crystal & symmetry & case & functional & remark & result & experiment \\
\hline
paraelectric LiNbO3 & R-3c & -2% biaxial strain in the (11-20) plane & HSE06@PBE & - & computed minimum direct band gap 4.513 eV & unstrained LiNbO3 (R3c): smallest direct gap = 4.3 eV (single crystal, 298 K, direct transition) \\
K$_2$SeBr$_6$ & Fm$\bar{3}$m & +2% strain along [111], no Poisson relaxation & PBE+D3 & doubtful & hole effective mass (harmonic mean over directions) 1.093 m0 & - \\
ordered In$_{0.5}$Al$_{0.5}$N & Pmn2$_1$ & pressurized to 1.5 GPa & MACE-MPA-0 (machine-learned potential) & - & lowest zone-center optical phonon frequency (negative if imaginary) 96.42 cm⁻¹ & - \\
VTaO$_5$ & Pm & pressurized to 6 GPa & DFT-r2SCAN & - & average volume per atom 12 A^3/atom & VTaO5 (Pnma) at ambient pressure: volume = 16.19 Å³/atom (diffraction) \\
AgZr2 & I4/mmm & - & EAM (force field) & doubtful: it relaxed to a cell whose proportions differ from the given one's by over 8%; without LO-TO splitting & highest-frequency Γ mode without LO–TO splitting 178 cm⁻¹ & - \\
W$_4$TaN$_5$ & P$\bar{6}$m2 & - & PET-OMat-S (machine-learned potential) & - & ΔE$_f$ -0.4 eV/atom & - \\
In$_6$O & R$\bar{3}$m & - & MACE-MPA-0 (machine-learned potential) & - & average volume per atom 33 A^3/atom & - \\
AlAg$_2$Pt$_2$As & P4mm & - & DFT-PBEsol & - & average volume per atom 17 A^3/atom & - \\
GeBiSbSe$_4$ & R3m & - & rev-vdW-DF2 & doubtful: the gap is so narrow that the bands may be inverted & conduction-band effective mass 0.17 m0 & - \\
Cs$_2$SeBr$_6$ & Fm$\bar{3}$m & (001) biaxial strain, ε = +1% & r2SCAN+D3(BJ)-ATM & - & lowest zone-center optical phonon frequency (negative if imaginary) 38.98 cm⁻¹; average ε$_∞$ 4.053; orientationally averaged refractive index in the long-wavelength limit 2.013; n$_e$ − n$_o$ 0.005 & - \\
HfZr3O8 & P-4m2 & -2.4% biaxial strain in the (001) plane, other dimensions held & DFT-PBEsol & - & mean nearest-neighbour distance 2.052 Å; minimum distance from Zr to its nearest neighbors 2.053 Å; maximum first-shell Zr–neighbour separation r$_{max}$ 2.055 Å & - \\
AlYSc$_2$O$_6$ & R3 & keeping the Sc$_2$InAlO$_6$ lattice & DFT-PBEsol & - & computed band gap E$_g$ 4.4 eV & - \\
PtIrSi$_2$ & Pmn2$_1$ & -2.25% uniaxial strain parallel to [010] & DFT-PBEsol & - & density of states within about 0.2 eV of the Fermi energy 0.131 states/eV per atom; total energy per atom referenced to zero strain 9.309 meV per atom; uniaxial stress σ (positive in tension) -9.346 GPa & - \\
Sn$_8$AgNi & C222 & - & SevenNet-l3i5 (machine-learned potential) & - & average volume per atom 25 A^3/atom & - \\
In$_3$Au$_3$Co$_2$ & P3m1 & +3% uniaxial strain parallel to [0001] & rVV10 & doubtful & total energy per atom referenced to zero strain 0.784 meV per atom & - \\
ZrS$_2$ & I4$_1$/amd & - & PET-OMAD-S (machine-learned potential) & - & ΔE$_f$ -1.5 eV/atom & ZrS2 (P-3m1): formation enthalpy = -135.3 kcal/mol (298 K) \\